Computed values

Q: What does DFT-r2SCAN give for the strontium silver oxide Sr₁₅Ag₄O₂₄ (space group P2, no. 3)?
A: The volume is 15.2 Å3/atom.

Task: estimate the r²SCAN+D4 result for MoS (molybdenum monosulfide) (space group P6₃/m, no. 176).
Answer: volume 20.5 Å3/atom

Q: What does vdW-DF3-opt2 give for Tl2Ge4S5 (space group P21/c)?
A: The volume is 23.1 Å3/atom.

Q: What does DFT-r2SCAN give for intermetallic CeMn₇Pt₂₄ (space group Pm-3m, no. 221)?
A: The volume is 15.3 Å3/atom.

Q: What does DFT-r2SCAN give for the cobalt platinum nitride Co₃PtN (space group P6₃/mmc, no. 194)?
A: The volume is 11.0 Å3/atom.

Task: estimate the DFT-r2SCAN result for Al₅Pt₄Ir₈Sc₉CsTe₂ (space group P3m1, no. 156).
Answer: volume 19.0 Å3/atom

Q: What does DFT-r2SCAN give for the yttrium nickel germanide Y₃Ni₈Ge₈ (space group C2/m, no. 12)?
A: The volume is 15.2 Å3/atom.

Task: estimate the r²SCAN+rVV10 result for the mercury beryllium telluride HgBe₂Te₃ (space group I-4m2, no. 119).
Answer: volume 26.1 Å3/atom

Task: estimate the DFT-r2SCAN result for the barium scandium technetium oxide Ba₄Sc₃TcO₁₂ (space group Cmmm, no. 65).
Answer: volume 14.1 Å3/atom

Task: estimate the r²SCAN+rVV10 result for the lead bismuth telluride Pb₄Bi₅Te₅ (space group Imm2, no. 44).
Answer: volume 34.4 Å3/atom

Q: What does DFT-r2SCAN give for the titanium vanadium molybdenum nitride Ti₁₀V₂Mo₄N₁₅ (space group I4/mmm, no. 139)?
A: The volume is 9.7 Å3/atom.

Q: What does DFT-PBEsol give for PrIr3B (space group Cm)?
A: The volume is 15.4 Å3/atom.

Task: estimate the HSE06+D3 result for Re₈NaTe₈Se₈Cl₃₁ (space group P1, no. 1).
Answer: volume 26.2 Å3/atom

Task: estimate the r²SCAN+rVV10 result for the sodium thallium fluoride NaTlF₄ (space group P6₃mc, no. 186).
Answer: volume 13.3 Å3/atom

Task: estimate the DFT-r2SCAN result for CsTlMgSnO4 (space group R3).
Answer: volume 19.0 Å3/atom

Task: estimate the DFT-r2SCAN result for ZrNbSi (space group P4/nmm).
Answer: volume 18.2 Å3/atom

Task: estimate the DFT-r2SCAN result for Sr3Be2ZnSi3 (space group Cmcm).
Answer: volume 22.4 Å3/atom

Q: What does r²SCAN+rVV10 give for CdGa₂Se₄ (cadmium selenogallate) (space group R3, no. 146)?
A: The volume is 27.0 Å3/atom.
In experiments on CdGa2Se4 (I-4), the volume is 25.28 Å³/atom (diffraction).

Task: estimate the r²SCAN+U+rVV10 result for V₆RuZnCu₅O₂₃ (space group P2₁, no. 4).
Answer: volume 11.5 Å3/atom

Task: estimate the DFT-r2SCAN result for Al₂GaGe₂As₃ (space group R3m, no. 160).
Answer: volume 22.9 Å3/atom

Q: What does DFT-r2SCAN give for the palladium antimonide Pd₄Sb (space group I4/m, no. 87)?
A: The volume is 15.9 Å3/atom.

Task: estimate the DFT-r2SCAN result for TlGa3O6 (space group Pna21).
Answer: volume 11.3 Å3/atom

Task: estimate the HSE06+D3 result for MgZn₃Se₄HCl (space group P2₁/m, no. 11).
Answer: volume 21.8 Å3/atom

Task: estimate the DFT-HSE06 result for Y13Ir3O24 (space group R-3).
Answer: volume 13.9 Å3/atom

Task: estimate the r²SCAN+U result for gamma′-divanadium pentoxide.
Answer: volume 13.8 Å3/atom
When V2O5 (Pmmn) is measured, the volume is 12.65 Å³/atom (diffraction).

Task: estimate the DFT-r2SCAN result for the zinc tantalum niobium oxide ZnTaNbO₆ (space group P2₁2₁2, no. 18).
Answer: volume 11.4 Å3/atom

Task: estimate the r²SCAN+rVV10 result for alpha-Bi₂Rh.
Answer: volume 24.5 Å3/atom
Experimentally, it has a volume of 24.14 Å³/atom (diffraction).

Task: estimate the DFT-r2SCAN result for the barium indium oxide Ba₉In₃O₂ (space group P-3m1, no. 164).
Answer: volume 37.3 Å3/atom

Task: estimate the vdW-DF-cx result for the rubidium rhodium iodide Rb₃Rh₂I₉ (space group P6₃/m, no. 176).
Answer: volume 37.5 Å3/atom

Q: What does DFT-r2SCAN give for ordered Ta₀.₅Nb₀.₅O₂ (space group P2₁, no. 4)?
A: The volume is 11.7 Å3/atom.

Q: What does DFT-r2SCAN give for Ir₂CoTe₃I₃ (space group P4₂/mmc, no. 131) (spin polarization neglected)?
A: The volume is 28.3 Å3/atom.

Task: estimate the DFT-r2SCAN result for the titanium indium boride TiInB (space group Cmmm, no. 65).
Answer: volume 15.4 Å3/atom